First-principles data

When GaAlO2 (R-3m) is calculated with DFT-HSE06, the bulk modulus calculated with the HSE06 hybrid functional is 179 GPa, the HSE06 shear modulus G is 134 GPa and the elastic modulus E at the HSE06 level is 321 GPa. We ran DFT-HSE06 on karrooite (MgTi2O5) and found that its bulk modulus calculated with the HSE06 hybrid functional is 182 GPa, its HSE06 shear modulus G is 82 GPa and its elastic modulus E at the HSE06 level is 213 GPa. When it is measured, the bulk modulus is 165 GPa (karrooite, pseudobrookite type, ordered cations, isothermal, K' fixed at 4, high-pressure X-ray diffraction) and the Young's modulus is 250 GPa (298 K). We ran DFT-HSE06 on double perovskite LiLa2RuO6 and found that its bulk modulus calculated with the HSE06 hybrid functional is 105 GPa, its HSE06 shear modulus G is 59 GPa and its elastic modulus E at the HSE06 level is 149 GPa. We ran DFT-HSE06 on BaS3 (P-421m) and found that its bulk modulus calculated with the HSE06 hybrid functional is 35 GPa, its HSE06 shear modulus G is 21 GPa and its elastic modulus E at the HSE06 level is 53 GPa. When Ag2ZnSiTe4 (I-4, tetragonal) is calculated with DFT-HSE06, the bulk modulus calculated with the HSE06 hybrid functional is 44 GPa, the HSE06 shear modulus G is 18 GPa and the elastic modulus E at the HSE06 level is 47 GPa. We ran DFT-HSE06 on AgCuCdGeSe4 (I-4) and found that its bulk modulus calculated with the HSE06 hybrid functional is 55 GPa, its HSE06 shear modulus G is 20 GPa and its elastic modulus E at the HSE06 level is 54 GPa. When monoclinic Sr2SiO4 is calculated with DFT-HSE06, the bulk modulus calculated with the HSE06 hybrid functional is 89 GPa, the HSE06 shear modulus G is 48 GPa and the elastic modulus E at the HSE06 level is 121 GPa. When MnV2O5 (Cmcm) is calculated with DFT-HSE06, the bulk modulus calculated with the HSE06 hybrid functional is 106 GPa, the HSE06 shear modulus G is 34 GPa and the elastic modulus E at the HSE06 level is 93 GPa. When InGaN2 (Pna21) is calculated with DFT-HSE06, the bulk modulus calculated with the HSE06 hybrid functional is 169 GPa, the HSE06 shear modulus G is 84 GPa and the elastic modulus E at the HSE06 level is 216 GPa. We ran DFT-HSE06 on wolframite InTaO4 (P2/c, monoclinic) and found that its bulk modulus calculated with the HSE06 hybrid functional is 192 GPa, its HSE06 shear modulus G is 78 GPa and its elastic modulus E at the HSE06 level is 205 GPa. Measurements on InTaO4 (P2/c) find a bulk modulus of 179 GPa (powder, X-ray diffraction under pressure). When NaCa2Si3O8(OH) (P-1) is calculated with DFT-HSE06, the bulk modulus calculated with the HSE06 hybrid functional is 88 GPa, the HSE06 shear modulus G is 50 GPa and the elastic modulus E at the HSE06 level is 126 GPa. We ran DFT-HSE06 on HfSbH (P-6m2, hexagonal) and found that its bulk modulus calculated with the HSE06 hybrid functional is 120 GPa, its HSE06 shear modulus G is 88 GPa and its elastic modulus E at the HSE06 level is 213 GPa. We ran DFT-HSE06 on CaSn2O3 (Pnma, orthorhombic) and found that its bulk modulus calculated with the HSE06 hybrid functional is 40 GPa, its HSE06 shear modulus G is 24 GPa and its elastic modulus E at the HSE06 level is 61 GPa. We ran DFT-HSE06 on C40 CrSi2 and found that its bulk modulus calculated with the HSE06 hybrid functional is 226 GPa, its HSE06 shear modulus G is 184 GPa and its elastic modulus E at the HSE06 level is 434 GPa. In the lab, CrSi2 (P6222) shows a bulk modulus of 172 GPa (single crystal), a shear modulus of 147 GPa and a Young's modulus of 354.6 GPa. When SrTeO4 (Pbcn, orthorhombic) is calculated with DFT-HSE06, the bulk modulus calculated with the HSE06 hybrid functional is 83 GPa, the HSE06 shear modulus G is 36 GPa and the elastic modulus E at the HSE06 level is 95 GPa.